Compound & Symmetry & System & Method & Result & experimental value \\
\hline
Al2 As5 B2 Ga1 & R3m, rhombohedral & keeping the InAl$_{2}$B$_{2}$As$_{5}$ lattice & HSE06 & calculated lowest direct band-gap energy E$_{dir}$ 0.884 eV & - \\
N4 Sc2 W1 & Fddd, orthorhombic & - & HSE06 & calculated lowest direct band-gap energy E$_{dir}$ 1.733 eV & - \\
Mg3 Pb1 Se1 Te3 & P3m1, trigonal & - & HSE06 & calculated lowest direct band-gap energy E$_{dir}$ 2.358 eV & - \\
Sr2Ge & Fm-3m & -0.5% uniaxial strain along [111] & PBEsol & calculated lowest direct band-gap energy E$_{dir}$ 0.246 eV & - \\
Ag1 Al2 Cu1 Te4 & I-4, tetragonal & (100) biaxial strain, ε$_{∥}$ = +3%, ε$_{⊥}$ = 0 & HSE06 & calculated lowest direct band-gap energy E$_{dir}$ 1.791 eV & - \\
C2 Ge1 Si1 & P-4m2, tetragonal & external pressure of 8 GPa & evGW0@PBEsol & calculated lowest direct band-gap energy E$_{dir}$ 2.702 eV & - \\
Br3 Hg2 I1 & Cm, monoclinic & external pressure of 1 GPa & DD-r2SCANH & calculated lowest direct band-gap energy E$_{dir}$ 3.502 eV & - \\
27R-SiC & - & uniaxial strain ε = +1% along [0001] & EV93 & calculated lowest direct band-gap energy E$_{dir}$ 3.357 eV & unstrained SiC (cubic, F-43m): smallest direct gap = 6.0 eV (300 K) \\
wurtzite ZnS & P63mc & +1.2% uniaxial strain along [11-20] & M06-SX & calculated lowest direct band-gap energy E$_{dir}$ 3.535 eV & unstrained ZnS (2H, P63mc): band gap = 3.91 eV (2 K, gap at Gamma) \\
Ca4SSe2Te & P-4m2 & - & HSE06 & calculated lowest direct band-gap energy E$_{dir}$ 3.706 eV & - \\
Cs2 F5 O1 Sb1 & I4mm, tetragonal & keeping the Cs$_{2}$BiOF$_{5}$ lattice & GW (G0W0 from r2SCAN) & calculated lowest direct band-gap energy E$_{dir}$ 6.880 eV & - \\
Cl6 Hf1 Li2 & R-3, rhombohedral & - & HSE06+D3 & calculated lowest direct band-gap energy E$_{dir}$ 5.696 eV & - \\
Na4TlI5 & Immm & - & r2SCAN & calculated lowest direct band-gap energy E$_{dir}$ 3.547 eV & - \\
As1 Ba1 K1 & P6$_{3}$/mmc, hexagonal & - & HSE06 & calculated lowest direct band-gap energy E$_{dir}$ 1.154 eV & - \\
Ba1 Ca1 Cd1 P2 & Cmc2$_{1}$, orthorhombic & - & PBEsol & calculated lowest direct band-gap energy E$_{dir}$ 1.029 eV & - \\
CsLuSeTe & R3m & - & DD-PBE0 & calculated lowest direct band-gap energy E$_{dir}$ 2.546 eV & - \\
Cd1 Pb5 S2 Se4 & P1, triclinic & - & HSE06 & calculated lowest direct band-gap energy E$_{dir}$ 0.988 eV & - \\
Se1 Te2 & R3m, rhombohedral & (0001) in-plane biaxial strain of -2.4% & LDA & calculated lowest direct band-gap energy E$_{dir}$ 0.717 eV & - \\
scheelite-type BaMoO$_{4}$ & - & - & DD-r2SCANH & calculated lowest direct band-gap energy E$_{dir}$ 6.840 eV & optical gap = 4.43 eV (at an unstated temperature, by optical absorption, on a single crystal) \\
Ag1 S4 Ti1 Y1 & Imma, orthorhombic & keeping the YAgHfS$_{4}$ lattice & HISS & calculated lowest direct band-gap energy E$_{dir}$ 1.430 eV & - \\
MgTiIrGa & F-43m & +2% uniaxial strain along [111] & r2SCAN & calculated lowest direct band-gap energy E$_{dir}$ 1.312 eV & - \\
S1 Se3 Sn1 Zr1 & P3m1, trigonal & - & HSE06+D3 & calculated lowest direct band-gap energy E$_{dir}$ 1.746 eV & - \\
Ir1 K1 S2 & P3m1, trigonal & - & rSCAN & calculated lowest direct band-gap energy E$_{dir}$ 1.432 eV & - \\
Al1 Ga1 In2 Sb4 & I-4, tetragonal & - & HSE06 & calculated lowest direct band-gap energy E$_{dir}$ 0.826 eV; harmonic average of the effective mass of holes over crystal directions 0.101 m_e & - \\